DD-RSH-CAM gives chalcopyrite GeP2Zn (-0.5% equibiaxial strain in (001)) a calculated direct band gap of 2.068 eV. Experiment gives unstrained GeP2Zn (chalcopyrite, I-42d) a smallest direct gap of 2.37 eV (300 K, A transition, pseudodirect material). HSE06 predicts that KNa2SSbSe3 [Cm, no. 8] has a calculated direct band gap of 2.248 eV. r²SCANh gives CuPO4 [I-4] a calculated direct band gap of 1.815 eV. HSE06 predicts that potassium thorium copper sulfide (K2ThCu2S4) [C2/m, no. 12] (+1.5% equibiaxial strain in (100)) has a calculated direct band gap of 2.091 eV. As measured, unstrained K2ThCu2S4 (C2/m) has a band gap of 2.17 eV (optical measurement). WC predicts that chalcopyrite CuGaSe2 (ε = +1.6% along [100], all other strain components zero) (remark: doubtful: the gap is so narrow that the bands may be crossed or inverted) has a calculated direct band gap of 0.030 eV. In experiments on unstrained CuGaSe2 (I-42d), the band gap is 1.7 eV (experimental value quoted from Samanta). M08-SO predicts that B2NP [I-42d, no. 122] (under an applied pressure of 1.5 GPa) has a calculated direct band gap of 5.847 eV. GLLB-SC predicts that Mg3Zn3S5Se [P3m1] has a calculated direct band gap of 3.211 eV. DSH gives K2NaIrH6 [Fm-3m] (-0.8% biaxial strain in the (110) plane) a calculated direct band gap of 5.952 eV.